Calculated properties

compound & symmetry & system & functional & remark & result & lab value \\
\hline
beta-tin Si & I41/amd & (001) surface, 9.8 Å film & PBEsol & - & work function Φ 4.33 eV & Si (Fd-3m): work function 4.85 eV (single crystal, (001) face, 2x1 reconstructed clean surface) \\
orthorhombic Al$_6$TaTi & Cmmm, orthorhombic & neutral missing Al atom (v$_{Al}$) (site 1 of 3), 32-atom simulation cell & PBEsol & - & mean radial shift ⟨Δr⟩ of the defect's first neighbours (negative if inward) -0.018 Å; greatest distance moved by any host atom 0.050 Å & - \\
Cu (copper) & - & film, in (111) orientation,, about 10 Å thick, with indium in place of the outermost copper & r2SCAN & - & work function Φ 3.16 eV & - \\
rhombohedral bismuth triselenide & R$\bar{3}$m, rhombohedral & - & PET-OMAD-S+D3(BJ) (machine-learned potential) & - & atomic volume 26.6 Å³/atom & volume 28.38 Å³/atom (diffraction) \\
Cr$_2$BrCl$_5$ & - & nanosheet & SCAN & doubtful & EA 4.37 eV & - \\
MgCdZn2O4 & Amm2 & (010) surface, 4.0 Å film & MACE-MPA-0 (machine-learned potential) & - & surface energy per unit area 2.16 J/m^2 & - \\
trigonal Zn$_2$Mg$_2$SSe$_3$ & P3m1, trigonal & Al substituting for Zn (Al$_{Zn}$) (next to 4 Se), 25% Al doping & HSE06 & - & theoretical largest E$_g$ near the Fermi energy 1.545 eV; theoretical E$_{LUMO}$ − E$_{HOMO}$ 0.000 eV & - \\
orthorhombic AlOCl (aluminum oxide chloride) & Pmmn, orthorhombic & nanosheet, 1-layer-thick film & optB86b-vdW & - & EA 2.00 eV & - \\